formula	space group	case	theory	remark	result	experiment
Cu3Mo2O10	P21/c	-	r2SCAN	the magnetic order is undecided	net spin moment 0.07 μB per atom	-
HfTa$_3$C$_4$	R-3m	-	r2SCAN	-	volume 11.4 Å³ per atom	-
Cu$_9$Al$_{27}$As$_{18}$Se$_{17}$S	Pmm2	-	r2SCANh	-	net spin moment 0.00 μB per atom	-
Cu2ZnSiTe3S	P1	(011) surface	r2SCAN	-	γ$_{surf}$ 0.37 J m-2	-
tetragonal dimolybdenum nitride	-	-	RPA on RPBE's orbitals, for r2SCAN's lowest face	-	γ$_{RPA}$ 2.17 J m-2	-
ordered Cd$_{0.75}$Zn$_{0.25}$S	Pmn2$_1$	(0 1 0) surface	r2SCAN	-	adsorption energy of the undissociated H$_2$ molecule with the r²SCAN meta-GGA -0.08 eV	-
LiZr$_4$N$_5$	I4/m	-	r2SCAN, quasi-harmonic to first order	-	average linear CTE at room temperature (r2SCAN) 7.5 ppm/K; average linear thermal expansion coefficient from 300 to 1000 K calculated with r2SCAN 8.8 ppm/K; mode-averaged Grüneisen parameter at room temperature calculated with the r²SCAN functional 1.80; constant-volume thermal pressure coefficient at room temperature from the r2SCAN functional 5.04 MPa/K	-
trititanium pentoxide	C2/m	-	r2SCAN	-	net spin moment 0.00 μB per atom	-
Ti$_4$Nb$_3$Al$_9$	P4/mmm	(1 0 0) surface	r2SCAN	-	γ$_{surf}$ 2.00 J m-2	-
NbIrSi	P-62m	NM calculation	r2SCAN	-	calculated E$_g$ 0.00 eV	-
Cu$_2$CdGeSe$_3$S	Cm	-	HSE06	-	calculated minimum vertical gap between the valence and conduction bands 1.02 eV	-
cubic germanium telluride	-	-	HSE06	-	calculated E$_g$ 0.54 eV	GeTe (amorphous): optical gap = 0.7 eV (298 K, Tauc extrapolation, optical absorption)
Ba$_2$OTe	P4/nmm	-	HSE06	-	calculated minimum vertical gap between the valence and conduction bands 2.61 eV	optical gap = 3.0 eV (approximate value)
SrAg$_8$Al$_4$	I4/mmm	-	r2SCAN+rVV10	-	elongation of the Wulff shape 1; flatness of the equilibrium crystal habit 1.04; percentage of total facet area from the dominant form in the equilibrium morphology 25 %; weighted surface energy of the Wulff shape 1.23 J m-2; formation energy E$_f$ of 5 nm NPs 0.000 eV/atom; sphericity of the equilibrium crystal shape 0.97	-
Sr3GeO	Pnma	interstitial Si	the study of a defect in DD-RSH-CAM (with r2SCAN+rVV10's lattice and size correction)	-	defect acceptor level above the VBM (DD-RSH-CAM) 0.05 eV; DD-RSH-CAM depth of the defect's deepest level from the nearer band edge 0.21 eV	-
Cu$_2$ZnSiTe$_2$Se$_2$	Fmm2	(1 1 1) surface	r2SCAN+rVV10	-	γ$_{surf}$ 0.52 J m-2	-
SrV$_2$O$_5$	Pmmn	ion: Cu, by: interstitial, directions: 1	r2SCAN (on a learned potential's structures, which DFT didn't relax again where its forces were small, with any size correction from that potential's own relaxations)	-	copper interstitial migration energy along the most favorable pathway 0.102 eV	-
GdZrNi2As2	P63/mmc	-	r2SCAN	-	modulus of rigidity 74 GPa; E 188 GPa	-
Zn$_2$Ga$_2$O$_5$	Pbca	-	HSE06	-	calculated E$_g$ 2.97 eV	-
β-As2Te3	R-3m	-	r2SCAN+rVV10	-	incompressibility 34 GPa	bulk modulus = 37 GPa (295 K, synchrotron powder XRD in a diamond anvil cell)
TiTaC2	R-3m	-	r2SCAN+rVV10	-	volume 10.6 Å³ per atom	-
TlZnF$_3$	Pm-3m	-	the study of doping limits (r2SCAN, against HSE06's band edges)	-	n-type Fermi-level limit below E$_C$ 1.49 eV	-
thiospinel magnesium thiochromite	-	-	r2SCAN	-	crystal density 3.23 g/cm³; E$_{compound}$ − E$_{competing}$ phases -23 meV atom⁻¹; energy of cohesion 4.18 eV/atom	-
Sc$_5$Zr$_5$Ga$_6$	Cm	-	r2SCAN	-	volume 20.7 Å³ per atom	-